indium trifluoride [R$\bar{3}$c, rhombohedral]
functional: LDA
average volume per atom: 13.6 Å^3/atom
lab value: volume 15.19 Å³/atom (diffraction)

orthorhombic germanium(II) selenide
functional: r2SCAN
average volume per atom: 24.8 Å^3/atom
lab value: volume 22.57 Å³/atom (diffraction)

FeSi-type osmium monosilicide [P2$_{1}$3, cubic]
functional: OFR2
average volume per atom: 13.4 Å^3/atom
lab value: volume 13.22 Å³/atom (diffraction)

ZnAs [Pbca]
functional: BLYP
average volume per atom: 21.7 Å^3/atom
lab value: volume 19.46 Å³/atom (100 K, diffraction)

Sr$_{2}$SnS$_{3}$F$_{2}$ [Pnma, orthorhombic]
functional: OFR2
average volume per atom: 20.5 Å^3/atom
lab value: volume 20.79 Å³/atom (diffraction)

hexagonal tungsten monocarbide [P$\bar{6}$m2, hexagonal]
functional: PBEsol
average volume per atom: 10.3 Å^3/atom
lab value: volume 10.38 Å³/atom (300 K, diffraction)

carlinite (dithallium sulfide)
functional: BLYP
average volume per atom: 71.4 Å^3/atom
lab value: volume 28.71 Å³/atom (diffraction)

tetragonal CsAuI3 perovskite [I4/mmm]
functional: optB86b-vdW
average volume per atom: 40.4 Å^3/atom
lab value: volume 41.49 Å³/atom (297 K, diffraction)

double perovskite barium zinc tungstate
functional: BLYP
average volume per atom: 14.3 Å^3/atom
lab value: volume 13.37 Å³/atom (diffraction)

vacancy-ordered double perovskite rubidium hexabromostannate(IV) [Fm$\bar{3}$m, cubic]
functional: HSE06+D3
average volume per atom: 32.3 Å^3/atom

LaFe4Sb12 [Im-3]
functional: r2SCAN
average volume per atom: 22.7 Å^3/atom

2H-tungsten(IV) selenide
functional: RPBE
remark: it relaxed far from the starting structure
average volume per atom: 28.4 Å^3/atom
lab value: volume 20.26 Å³/atom (diffraction)

RbPb$_{2}$Br$_{5}$ [I4/mcm, tetragonal]
functional: optB88-vdW
average volume per atom: 32.3 Å^3/atom
lab value: volume 32.05 Å³/atom (diffraction)

YbB6 [Pm-3m]
functional: r²SCAN+rVV10
average volume per atom: 9.9 Å^3/atom

PrNi [Cmcm]
functional: r²SCANh
average volume per atom: 22.2 Å^3/atom
lab value: volume 22.06 Å³/atom (diffraction)

rock-salt EuTe [Fm-3m]
functional: PBE
average volume per atom: 34.7 Å^3/atom
lab value: volume 35.68 Å³/atom (diffraction)

ScOs2 [P63/mmc]
functional: r²SCAN0
average volume per atom: 16.4 Å^3/atom

Sc$_{5}$Ge$_{3}$ [P6$_{3}$/mcm, hexagonal]
functional: r2SCAN
average volume per atom: 20.1 Å^3/atom

antifluorite diberyllium carbide
functional: vdW-DF3-opt2
average volume per atom: 6.7 Å^3/atom
lab value: volume 6.77 Å³/atom (diffraction)

CePt [Cmcm, orthorhombic]
functional: revTPSS
average volume per atom: 22.8 Å^3/atom
lab value: volume 23.78 Å³/atom (diffraction)

dipotassium telluride [Fm$\bar{3}$m, cubic]
functional: r²SCAN+D3
average volume per atom: 44.4 Å^3/atom
lab value: volume 46.50 Å³/atom (diffraction)

caesium silver antimony chloride double perovskite
functional: revPBE
average volume per atom: 34.1 Å^3/atom
lab value: volume 30.32 Å³/atom (213 K, diffraction)

α-TiPd
functional: r²SCAN+D3
average volume per atom: 15.2 Å^3/atom
lab value: TiPd (Pm-3m): volume 16.08 Å³/atom (diffraction)

L12 FePd$_{3}$
functional: revTPSS
average volume per atom: 14.1 Å^3/atom